Calculated properties

With an optimally tuned hybrid (PBE-based, with a spin-orbit correction), we obtain for rubidium bromate (space group R3m) a calculated difference between the minimum direct gap and the fundamental gap with the optimally tuned hybrid functional of 0.00 eV.

With r2SCAN+rVV10, we obtain for Ag5BrF4 (space group R-3m) a D_calc of 7.75 g/cm^3, an E_compound − E_competing phases of -6 meV atom⁻¹, a crystal binding energy relative to isolated atoms of 3.11 eV per atom and a DOS at EF of 0.02 per eV per atom.

With r²SCAN, we obtain for Li6TiSi2O9 (space group Cmc21) a formation energy from the elements of -2.74 eV per atom.

With r²SCAN, we obtain for CaZn3O4 (space group Pm) a net magnetic moment μ of 0.00 Bohr magnetons per atom.

Calculations on BaCaAs2O7 (space group P-1) with r²SCAN yield a net magnetic moment μ of 0.00 Bohr magnetons per atom.

In the lab, MnTe (hexagonal, P63/mmc) shows a hole mass of 0.3 m_e (single crystal, 6e+18 carriers per cm³, 100 K, p-type, from thermopower and resistivity). With r2SCAN+rVV10, we obtain for rock-salt manganese monotelluride (space group Fm-3m) a hole effective mass in the heaviest direction of 0.28 m0, an energy separation to the next band at the valence band maximum of 0.00 eV, a smallest vertical gap to the next band up among states near the conduction band edge of 0.41 eV and a minimum splitting between the top two valence bands near the VBM of 0.00 eV.

With r2SCAN+rVV10, we obtain for CaTaO2N (space group P212121) an ε(0) of 76.5.

Calculations on AcGaO3 (space group Pm-3m) with r²SCAN yield a D_calc of 9.33 g/cm^3, an E_compound − E_competing phases of -43 meV atom⁻¹ and a crystal binding energy relative to isolated atoms of 5.94 eV per atom.

With phonons at Γ and the response to a field (r2SCAN+rVV10), we obtain for sulvanite copper niobium sulfide (temperature: 600, bands: hse06, carriers: electrons, doping: 21) an AMSET input static dielectric constant ε0 of 6.6 and an effective polar optical phonon energy of 52 meV.

Calculations on K3Pt2H8 (space group P4/mmm) with r2SCAN+rVV10 yield a net magnetic moment μ of 0.00 Bohr magnetons per atom.

With r²SCAN, we obtain for Cs2MgBr4 (space group Fd-3m) a V/N of 43.6 A^3/atom.

With DD-r2SCANH with spin-orbit coupling, we obtain for LiBiF4 (space group I41/a) a DD-r2SCANH minimum direct gap minus fundamental gap of 0.26 eV.

Calculations on TmRh4B4 (space group P42/nmc) with r2SCAN, at 300 K with vibrations yield an equilibrium volume at 300 K (r2SCAN + phonons) of 11.60 A^3/atom.

When SrPd2P2 (I4/mmm) is measured, the volume is 17.48 Å³/atom (diffraction). With r²SCAN, we obtain for SrPd2P2 (space group I4/mmm) a V/N of 17.8 A^3/atom.

Calculations on Hg9O2 (space group C2/m) with r2SCAN+rVV10 yield a solar absorption efficiency of a flat surface of 31 %, a −ε′/ε″ (633 nm) of 0.89, a reflectance at 633 nm of 67 %, a visible light transmission (VLT) at 10 nm film thickness of 30 %, a reflectivity difference ΔR between polarisations at λ = 633 nm of 17 points and a second-highest principal plasma energy divided by the highest of 1.

With HSE06, we obtain for rubidium hexafluoroplatinate(IV) (space group P-3m1) a calculated direct band gap of 4.93 eV.

Calculations on CaNbO3(OH) (space group P21) with r²SCAN yield a formation energy from the elements of -2.71 eV per atom.

Calculations on Na2ZnSiSe4 (space group I-42m) with r²SCAN yield an E_compound − E_competing phases of 38 meV atom⁻¹.

With an independent-particle absorption spectrum (r2SCAN, shifted to HSE06's gap), we obtain for NaNbI2Cl6 (space group P-1) (gap: HSE06, wavelength: 620, thickness: 500) a calculated offset of the absorption edge above Eg of 0.09 eV, a spread in the absorption edge across light polarizations of 0.37 eV, a linear absorption coefficient at a wavelength of 620 nm of 2.96 per μm, a photovoltaic efficiency limit for an absorber thickness of 500 nm of 23.2 %, a n at 620 nm of 2.59 and a 620 nm birefringence of 0.739.

With r²SCAN, we obtain for K4Ba2Sb2O (space group I4/mmm) an electronic contribution to the dielectric constant of 6.28, a frequency of the lowest-lying optic mode at the zone centre of 45 cm⁻¹, a highest Γ-point phonon frequency including LO–TO splitting of 322 cm⁻¹ and an average polar-mode frequency ⟨ω⟩ of 50 cm⁻¹.

With PBE, we obtain for Y2MgPd2 (space group P4/mbm) a formation energy from the elements of -0.78 eV per atom.

Calculations on Ti3Ru4Sb (space group Im-3m) with r²SCAN yield a net magnetic moment μ of 0.00 Bohr magnetons per atom.

With PBEsol, we obtain for TaReO6 (space group R3) a formation energy from the elements of -2.15 eV per atom.

With r2SCAN+rVV10, we obtain for PNS (space group I212121) a pressure derivative of the average refractive index (dn/dP) of 16.71 10⁻³ per GPa, a maximum stress-optic coefficient of 28.27 per TPa, a maximum M2 (longitudinal acoustic mode) of 16.9 10⁻¹⁵ s³/kg and a maximum n⁷p²/(ρv) for Brillouin scattering of 1071.3 10⁻⁹ m² s/kg.